Zr5Si2C3 [R-3m], on the lattice of Zr5Ga2C3 | DFT-HSE06 (remark: doubtful) | electronic density of states near the Fermi level (within about 0.2 eV): 0.243 states/eV per atom
Gd3SbO3 [C2/m] | CHGNet 0.3.0 (machine-learned potential) (remark: not the ground state) | volume per atom: 19.6 Å3/atom; vs measured: volume 19.30 Å³/atom (293 K, diffraction)